- WSSe (R3m, no. 160), free-standing 2D crystal, 2 layers: PBE+D3(BJ) calculated min. direct gap 1.270 eV [measured: WSSe (alloy, P63/mmc): optical gap 1.77 eV (1 layer, micro-photoluminescence peak)]
- ZrTiSi2 (Pmc21), (010) surface, 10.3 Å film: PW91 E_vac − E_F 3.78 eV
- MoReS₂Te₂ (Imm2, no. 44), arsenic at the sulfur position (next to 2 Mo and 1 Re), 1 in 8: PBE (remark: doubtful: it includes the strain energy of another functional's geometry) substitutional energy 1.32 eV
- příbramite (CuSbSe₂) (Pnma, no. 62), (010) facet, 6.1 Å film: PBE calculated electronic band gap 0.75 eV [measured: CuSbSe2 (orthorhombic, Pnma): optical gap 1.05 eV (single crystal, solvothermally grown)]
- In₂NP (P3m1, no. 156), (112̄0) facet, 5.8 Å film: HSE06 E_vac − E_VBM 5.69 eV
- ordered W₀.₂₅Mo₀.₇₅N (P3̄m1, no. 164): PBEsol lattice constant a 2.832 angstrom, c lattice constant 11.37 angstrom
- B12Ge2C (Cm): MACE-MPA-0 (machine-learned potential) Debye temperature from elastic constants 712.5 K
- L12 Pd3Fe (Pm-3m), (111) surface, 6.7 Å film: LDA (VWN) (remark: doubtful: it includes the strain energy of another functional's geometry) surface energy σ 1.96 J m-2
- δ-MoN (P6₃mc, no. 186), boron at the nitrogen position (site 2 of 2), 12.5% B: revTPSS mean density of states in a window of roughly ±0.4 eV centred on E_F 0.467 states/eV per atom
- WRuO₄, film with its surfaces parallel to the (100) planes, about 10 Å thick ({110} on the underlying tetragonal axes): LDA mean density of states in a window of roughly ±0.2 eV centred on E_F 0.656 states/eV per atom
- ZrVN2 (P-3m1), under -4.5% of biaxial strain in the (0001) plane (on the ordered crystal's own axes): PBEsol mean density of states in a window of roughly ±0.4 eV centred on E_F 0.531 states/eV per atom
- Si₃N₄, film with its surfaces parallel to the (0001) planes, about 7 Å thick: PBEsol electron affinity χ 3.92 eV